Simulation summary

When a Zn substitutional on Fe (ZnFe) in barium iron indium oxide Ba₃Fe₂InO₉ (P3̄m1) (substitution level 1/4) is calculated with DFT-r2SCAN, the lattice constant a is 5.674 Å, the lattice constant c is 7.033 Å, the mean distance from the doped site to its 6 nearest neighbours is 2.081 Å and the change in volume per atom is 1.389 %.
When a (001)-oriented film of yttrium scandium antimonide YScSb₂ (slab thickness ca. 8 Å, Miller indices {110} in the underlying cubic lattice, P substitution at the outermost Sb positions) is calculated with HSEsol, the calculated smallest direct gap is 0.889 eV.
When a Co substitutional on vanadium (Co_V) in α-Zn₃V₂O₈ (substitution level 1/4) is calculated with DFT-HSE06 (remark: doubtful), the calculated widest gap near the Fermi level is 1.269 eV. In the lab, undoped Zn3V2O8 (Cmce) shows a band gap of 2.96 eV (powder, UV-vis absorption edge with integrating sphere).
When the strontium copper sulfide Sr₂Cu₃S₅ (Immm) is calculated with DFT-HSE06, the calculated band gap is 0.0 eV.
When a neutral missing Zr atom (VZr) (site 2 of 2) in ordered Hf₀.₆Zr₀.₄N (Cm) (periodic cell with 30 atoms) is calculated with DFT-PBEsol, the density of states within about 0.4 eV of the Fermi level is 0.310 states/eV per atom.
We ran DFT-PBEsol on a (10-10) film of HfAgZn (about 13 Å thick (on the ordered crystal's own axes), with Cd for the outermost Ag) and found that its mean distance to the nearest neighbour is 2.752 Å, its height between the outermost atoms is 12.16 Å and its distance from a replaced site to the nearest atom of the rest of the film is 2.779 Å.
When a Mo substitutional on Hf (MoHf) in Hf-Pd-Cu-Ga compound HfPdCuGa (F4̄3m) (substitution level 1/8) is calculated with rev-vdW-DF2, the density of states within about 0.4 eV of the Fermi level is 0.326 states/eV per atom.
We ran PBEsol+D3(BJ) on Cd₄Zn₂Se₃STe₂ (Cm) (remark: doubtful: it includes the strain energy of another functional's geometry) and found that its formation energy is -0.4 eV per atom.
When the (112̄0) surface plane of molybdenum carbide Mo₂C (R3̄m) (10.4 Å thick layer) is calculated with DFT-HSE06, the density of states within about 0.2 eV of the Fermi level is 0.577 states/eV per atom.
We ran WC on the (0001) surface of In2Te (P-3m1) (5.5 Å film) and found that its ionization potential is 4.2 eV.
We ran DFT-r2SCAN on the (100) surface plane of Ca-Mg-Ga compound Ca₃Mg₂Ga (Cmmm) (8.0 Å thick layer) and found that its calculated band gap is 0.0 eV.
When a neutral missing Hf atom (VHf) (site 2 of 2) in ordered Hf₀.₇₅Zr₀.₂₅N (P6̄m2) (periodic cell with 32 atoms) is calculated with SCAN, the density of states within about 0.4 eV of the Fermi level is 0.245 states/eV per atom.
When a neutral Ag-on-Y antisite (site 2 of 3) in CaY3Ag4 (P4/mmm) (32-atom cell) is calculated with DFT (LDA), the density of states within about 0.4 eV of the Fermi level is 0.719 states/eV per atom.
When the beryllium zinc mercury telluride BeZnHg₃Te₅ (P1) is calculated with SevenNet-l3i5 (machine-learned potential), the volume is 32 Å³ per atom.
When In5N2As3 (Imm2) is calculated with DFT-r2SCAN, the lattice constant a is 3.974 Å, the lattice constant b is 20.43 Å and the lattice constant c is 5.517 Å.
We ran DFT-PBEsol on S substituting for Br (site 1 of 2) in Sc4BBr3Cl2 (P-1) (1 in 9) and found that its density of states within about 0.4 eV of the Fermi level is 0.385 states/eV per atom.
When the Ti-In-Ag-Al compound Ti₂In₂AgAl₃ (Pmmm) is calculated with r²SCAN-L (remark: doubtful: it includes the strain energy of another functional's geometry), the energy of mixing from Ti2Ag3Al3 and Ti2In3Al3 in the Pmmm structure is -84.34 meV/atom.
We ran MS1 on As substituting for N (next to 3 In, 2 Sc and 1 Y) in Y2ScInN4 (Pmm2) (1 in 16) (remark: doubtful: it includes the strain energy of another functional's geometry) and found that its substitution energy is 2.4 eV.
When the tin fluoride SnF₃ (Fm3̄m) is calculated with DFT-HSE06, the calculated band gap is 4.2 eV.
When a neutral missing Al atom (VAl) (site 3 of 3) in Ta-Co-Al compound TaCo₆Al₅ (Cmmm) (36-site supercell, all Δμ = 0 relative to the elemental phases) is calculated with DFT-r2SCAN (remark: doubtful: it includes the strain energy of another functional's geometry), the formation energy is 3.7 eV.
We ran DFT-PBEsol on the Hf-Ti-Mn-Rh compound HfTiMnRh (P4mm) and found that its bulk modulus is 199 GPa.
When the (11-20) surface of B2PSb (R3m) (8.6 Å film) is calculated with DFT-HSE06 (remark: doubtful: it includes the strain energy of another functional's geometry), the surface energy is 1.3 J/m².
When ordered InP₀.₅As₀.₅(110) (P4/mmm) (13.9 Å thick layer) is calculated with DFT-r2SCAN, the mean distance to the nearest neighbour is 2.739 Å, the distance between the film's outermost nuclei is 11.48 Å and the shortest distance between two atoms is 2.672 Å.
We ran MACE-MPA-0 (machine-learned potential) on the Ta-Pd-Pt compound Ta₆PdPt (Pm3̄) and found that its shear modulus (Hill average) is 89.30 GPa, its Young's modulus (Hill average) is 240.2 GPa, its highest zone-centre vibration of the computed cell is 137.3 cm⁻¹, its energy of mixing from Ta3Pt and Ta3Pd in the Pm-3n structure is -4.105 meV/atom, its Poisson's ratio (Hill average) is 0.345 and its longitudinal speed of sound in a polycrystal is 4.726 km/s.